DFT results

Na9Si4 (space group Cmcm) by DFT (r2SCAN) => electronic DOS in a window of about ±0.4 eV centered on the Fermi energy 0.277 states/eV per atom
Zr₂HfSiO₈ (space group No. 115) by SevenNet-0 (machine-learned potential) => volume 10.9 Å³/atom
InAlP2 (space group P-4m2) by LDA (VWN) => average electron effective mass 0.13 m_0
Mg₂Ag₂CO (space group No. 160) by r²SCAN+D3(BJ) => electronic DOS in a window of about ±0.2 eV centered on the Fermi energy 0.276 states/eV per atom
iron monoxide (space group No. 119) by HSEsol => net spin moment 0.00 μB/atom
thenardite (disodium sulfate) (space group No. 70), (001) in-plane biaxial strain of +4.5%, no out-of-plane cell relaxation by DFT-PBEsol => nearest-neighbor distance averaged over all atoms 1.744 angstrom, minimum first-shell distance around O 1.499 angstrom, distance from O to its farthest first-shell neighbor 1.499 angstrom
NiFeO₃ (space group No. 148) by PBE+rVV10L => electronic DOS in a window of about ±0.2 eV centered on the Fermi energy 0.628 states/eV per atom, largest atomic spin magnetic moment 1.300 μB
HfTaC2 (space group Pm), +4.5% shear strain between [001] and [010] by DFT (r2SCAN) => nearest-neighbor distance averaged over all atoms 2.223 angstrom, minimum first-shell distance around Hf 2.244 angstrom, distance from Hf to its farthest first-shell neighbor 2.351 angstrom
VSeO4 (space group P21/c), spins alternating (010) planes by DFT (r2SCAN) (remark: doubtful) => calculated direct gap E_g,dir 1.349 eV
Al2O3 (space group Pna21), -2.4% biaxial strain in the (010) plane by DFT (r2SCAN) (remark: doubtful) => harmonic mean of the directional hole effective masses 1.692 m_0
tetragonal plumbous oxide, ε_biax = +2.25% in the (001) plane by r²SCAN+rVV10 => E_strained − E_unstrained 6.786 meV atom⁻¹, ⟨σ_∥⟩ (tension positive) 2.433 GPa
ordered In₀.₂₅Ga₀.₂₅Al₀.₅As₀.₂₅P₀.₅Sb₀.₂₅ (space group No. 6), sheared by +1.5% between the [001] and [010] axes by MS2 => average electron effective mass 0.18 m_0
Cu3Au-type Pt₃Ti by DFT (r2SCAN) => Fermi velocity averaged over the Fermi surface 2.925 10⁵ m/s
NbTiGe₄ (space group No. 22) by r²SCAN+rVV10 => electronic DOS in a window of about ±0.2 eV centered on the Fermi energy 0.340 states/eV per atom
GaSc₂YN₄ (space group No. 99) by MACE-MPA-0 (machine-learned potential) (remark: without LO-TO splitting) => highest phonon wavenumber at q = 0 (without LO–TO splitting) 592 1/cm
CaTiO3 (space group Imma) by MACE-MPA-0 (machine-learned potential) => volume 11.5 Å³/atom [observed: CaTiO3 (Pnma): volume = 11.17 Å³/atom (diffraction)]
SiGe (space group P3m1), -1% biaxial strain in the (10-10) plane by DFT-PBEsol => calculated direct gap E_g,dir 0.718 eV
Ni₂CuO₄ (space group No. 227), (001) in-plane biaxial strain of +1.6%, no out-of-plane cell relaxation by DFT-PBEsol => nearest-neighbor distance averaged over all atoms 1.931 angstrom, minimum first-shell distance around O 1.925 angstrom, distance from O to its farthest first-shell neighbor 1.966 angstrom
ordered Ba₀.₅Sr₀.₅HfO₃ (space group No. 123), +2% uniaxial strain parallel to [010] by DFT-PBE => E_strained − E_unstrained 4.090 meV atom⁻¹, stress along the uniaxial loading direction (positive for tension) 4.676 GPa
ordered Ba₀.₅Ca₀.₅TiO₃ (space group No. 160) by DFT-PBEsol => unit-cell edge length a 5.545 angstrom, c 13.73 angstrom, mass per unit volume 5.030 g cm⁻³, nearest-neighbor distance averaged over all atoms 2.016 angstrom
SnPb₃O₄ (space group No. 99) by DFT (r2SCAN) => calculated band gap 1.26 eV
gallium orthoniobate (space group No. 65) by DFT-PBE => volume 11.3 Å³/atom [observed: GaNbO4 (C2): volume = 12.59 Å³/atom (diffraction)]
AlGa₂ScO₆ (space group No. 8), external pressure of 10 GPa by SevenNet-0+D3(BJ) (machine-learned potential) => volume 9.8 Å³/atom
LaBCO (space group No. 47), (001) in-plane biaxial strain of +3%, no out-of-plane cell relaxation by PET-OMat-S (machine-learned potential) => E_strained − E_unstrained 21.47 meV atom⁻¹, ⟨σ_∥⟩ (tension positive) 7.457 GPa
Na₃SbAs₂Cl₂ (space group No. 42), external pressure of 3 GPa by DFT-PBEsol => calculated band gap 0.00 eV
ordered Sn₀.₅Ge₀.₅S (space group No. 123) by hybrid DFT (HSE06) => calculated band gap 0.00 eV
ordered InP₀.₅As₀.₅ (space group No. 115), +1.5% uniaxial strain parallel to [001] by DFT (r2SCAN) => calculated band gap 0.47 eV
zinc-blende gallium mononitride by DFT-PBEsol => K_0 200 GPa [observed: GaN (wurtzite, P63mc): bulk modulus = 210 GPa (Brillouin scattering)]
WBa₂TeO₈ (space group No. 82) by LAK => volume 17.2 Å³/atom
BaTiO3 (space group Pm-3m), on the lattice of BaSnO3 by DFT (LDA) => isotropic Poisson ratio (VRH) 0.192, polycrystalline longitudinal sound velocity 6.374 km s⁻¹, polycrystalline shear wave velocity 3.936 km s⁻¹, Debye temperature Θ_D from the average sound velocity 540.5 K [observed: unstrained BaTiO3 (P4mm): longitudinal speed of sound = 5.5 km/s, transverse speed of sound = 3.16 km/s (298 K, poled ceramic, constant D); unstrained BaTiO3 (tetragonal, P4mm): Poisson's ratio = 0.332 (polycrystal, 293 K)]
MoSSe, sheet, +2.4% uniaxial strain along a shortest lattice vector by Stillinger-Weber (force field) (remark: without LO-TO splitting) => highest phonon wavenumber at q = 0 (without LO–TO splitting) 490 1/cm
Pb₂SnCa (space group No. 123) by DFT-PBEsol => volume 27.8 Å³/atom